First-principles data

1. intermetallic Fe6Co2PtNi3 in Pm: EAM (force field) (remark: without LO-TO splitting) highest optical phonon frequency at Γ 293 cm^-1
2. scandium gallium aluminum nitride Sc2GaAlN4 in P3m1: PET-OMAD-S+D3(BJ) (machine-learned potential) (remark: without LO-TO splitting) highest optical phonon frequency at Γ 748 cm^-1
3. CuBaSF in P4/nmm: DFT-PBEsol (remark: without LO-TO splitting) highest optical phonon frequency at Γ 298 cm^-1
4. L10 FeNi, +1% biaxial strain in the (001) plane, other dimensions held: DFT-PBE (remark: without LO-TO splitting) highest optical phonon frequency at Γ 276 cm^-1
5. B3 BeTe: RPBE (remark: without LO-TO splitting) highest optical phonon frequency at Γ 444 cm^-1; vs experimental value: BeTe (F-43m): highest zone-centre phonon 461 cm⁻¹ (film, Raman scattering)
6. ruthenium cobalt nickel silicide RuCoNiSi6 in P3m1: MACE-MPA-0 (machine-learned potential) (remark: without LO-TO splitting) highest optical phonon frequency at Γ 358 cm^-1
7. tantalum titanium nitride TaTi4N5 in P-6m2: PET-OMat-S (machine-learned potential) (remark: without LO-TO splitting) highest optical phonon frequency at Γ 616 cm^-1
8. La2PN in P4/mmm: DFT-PBE (remark: without LO-TO splitting) highest optical phonon frequency at Γ 258 cm^-1
9. sodium mercury oxide Na2HgO2 in I4/mmm: DFT-PBE (remark: without LO-TO splitting) highest optical phonon frequency at Γ 596 cm^-1
10. lutetium aluminum phosphide LuAlP2 in P3m1, on the lattice of ScAlP2: DFT-PBEsol (remark: without LO-TO splitting) highest optical phonon frequency at Γ 430 cm^-1
11. half-Heusler SnNiTi in F-43m: PET-OMat-S+D3(BJ) (machine-learned potential) (remark: without LO-TO splitting) highest optical phonon frequency at Γ 260 cm^-1; vs experimental value: highest zone-centre phonon 255 cm⁻¹ (Raman spectroscopy)
12. Sb2Te3 in R-3m, +1.5% biaxial strain in the (0001) plane: DFT (LDA) (remark: without LO-TO splitting) highest optical phonon frequency at Γ 161 cm^-1; vs experimental value: unstrained Sb2Te3 (rhombohedral, R-3m): highest zone-centre phonon 165 cm⁻¹ (Raman spectroscopy)
13. CdHg2S3 in P3m1: Stillinger-Weber (force field) (remark: without LO-TO splitting) highest optical phonon frequency at Γ 368 cm^-1
14. rock-salt NbC in Fm-3m: WC (remark: without LO-TO splitting) highest optical phonon frequency at Γ 535 cm^-1; vs experimental value: zone-centre TO phonon 17 THz, or 567 cm⁻¹ (zone-centre optical mode, TO and LO not distinguished)
15. ordered Hf0.8Ti0.2N in I4/mmm: PET-MAD-S 1.6 (machine-learned potential) (remark: without LO-TO splitting) highest optical phonon frequency at Γ 613 cm^-1
16. InGaNAs in I212121: SevenNet-0 (machine-learned potential) (remark: without LO-TO splitting) highest optical phonon frequency at Γ 391 cm^-1
17. Cd3MgS3Se in R3m: DFT-PBEsol (remark: without LO-TO splitting) highest optical phonon frequency at Γ 327 cm^-1
18. 3R-InAgO2, -3.6% biaxial strain in the (10-10) plane, other dimensions held: PET-OMAD-S (machine-learned potential) (remark: without LO-TO splitting) highest optical phonon frequency at Γ 684 cm^-1; vs experimental value: unstrained InAgO2 (3-layer polytype, R-3m): highest zone-centre phonon 614 cm⁻¹ (powder, Raman)
19. intermetallic FeCoNi2 in R-3m: PET-OMat-S (machine-learned potential) (remark: without LO-TO splitting) highest optical phonon frequency at Γ 284 cm^-1
20. intermetallic Co2PtNi in Pmmm: EAM (force field) (remark: without LO-TO splitting) highest optical phonon frequency at Γ 289 cm^-1
21. ordered ZnS0.5Se0.5 in P-4m2, -1.5% uniaxial strain along [100]: SevenNet-l3i5 (machine-learned potential) (remark: without LO-TO splitting) highest optical phonon frequency at Γ 270 cm^-1
22. wurtzite InN in P63mc: DFT (LDA) (remark: without LO-TO splitting) highest optical phonon frequency at Γ 582 cm^-1; vs experimental value: InN (F-43m): highest zone-centre phonon 457 cm⁻¹ (film, Raman scattering)
23. rock-salt LuSe: PET-OMAD-S (machine-learned potential) (remark: without LO-TO splitting) highest optical phonon frequency at Γ 145 cm^-1
24. HgF2 in Fm-3m, at 2.5 GPa: DFT-PBEsol (remark: without LO-TO splitting) highest optical phonon frequency at Γ 249 cm^-1
25. intermetallic Co3Pt2Mn2 in I4/mmm: PET-OMat-S (machine-learned potential) (remark: without LO-TO splitting) highest optical phonon frequency at Γ 308 cm^-1
26. anatase TiO2 in I41/amd: DFT-PBEsol (remark: without LO-TO splitting) highest optical phonon frequency at Γ 621 cm^-1; vs experimental value: highest zone-centre phonon 639 cm⁻¹ (anatase, powder, Raman)
27. NbMo in Pm-3m: DFT-PBE (remark: without LO-TO splitting) highest optical phonon frequency at Γ 249 cm^-1
28. In in P63/mmc: WC (remark: without LO-TO splitting) highest optical phonon frequency at Γ 118 cm^-1
29. CaB12Si in P4/mmm: SevenNet-l3i5 (machine-learned potential) (remark: without LO-TO splitting) highest optical phonon frequency at Γ 1270 cm^-1
30. CuAu-ordered Ga2AsP in P-4m2: DFT-PBE (remark: without LO-TO splitting) highest optical phonon frequency at Γ 332 cm^-1
31. D03 GaFe3: DFT-PBEsol (remark: without LO-TO splitting) highest optical phonon frequency at Γ 286 cm^-1
32. GaInAsSb in Pmm2, +1.5% biaxial strain in the (001) plane, other dimensions held: PET-OMAD-S (machine-learned potential) (remark: without LO-TO splitting) highest optical phonon frequency at Γ 210 cm^-1